DFT results

Within PBEsol, intermetallic AuIn₂Ga [#160] is found to have a computed bandgap of 0.0 eV.

Experimentally, KBiSe2 (R-3m) at ambient pressure has a band gap of 1.09 eV (powder, diffuse reflectance). Within HSE06, KBiSe₂ (potassium bismuth selenide) [#160] (pressure: 3 GPa) is found to have a computed bandgap of 1.7 eV.

When CdTe (P63mc) is measured, the band gap is 1.47 eV (film, UV-Vis absorption). wurtzite cadmium(II) telluride [#186] (pressure: 8 GPa) was studied in r2SCAN, where its computed bandgap equals 1.7 eV.

Within r2SCAN, Br1 Ca2 Sb1 [#166] is found to have a computed bandgap of 1.4 eV.

intermetallic HfCuZn₂ [#216] was studied in HSE06, where its computed bandgap equals 0.0 eV.

rubidium orthovanadate [#121] was studied in r2SCANh, where its computed bandgap equals 4.5 eV.

Within evGW0@PBEsol, gallium orthoniobate [#82] ([110] axis strained uniaxially by +2%) is found to have a computed bandgap of 7.3 eV.

Within LDA, RhPdZnAl [P4mm] (at 3 GPa) is found to have a computed bandgap of 0.0 eV.

Ge2 H6 Na1 Rb1 [#6] (in the KNaGe₂H₆ lattice) was studied in SCAN0, where its computed bandgap equals 3.8 eV.

In the lab, WSi2 (hexagonal, P6222) shows a band gap of 0.4 eV (film, resistivity vs temperature). hexagonal tungsten silicide [#180] ([11-20] axis strained uniaxially by +0.8%) was studied in M06-HF, where its computed bandgap equals 4.9 eV.

Within HISS+SOC, Zr3C2 [C2/m] is found to have a computed bandgap of 0.0 eV.

Within r2SCAN, C1 N2 Ti1 W2 [#156] is found to have a computed bandgap of 0.0 eV.

Zn3Cu [P63/mmc] was studied in SOGGA, where its computed bandgap equals 0.0 eV.

Na2SrGeI6 [R3] (on the lattice of Na2SrSnI6) was studied in HSE06, where its computed bandgap equals 3.8 eV.

Ge3 Pb5 Si2 [#160] was studied in PBEsol, where its computed bandgap equals 0.0 eV.

In3GaAs2Bi2 [Pmm2] was studied in r2SCAN, where its computed bandgap equals 0.0 eV.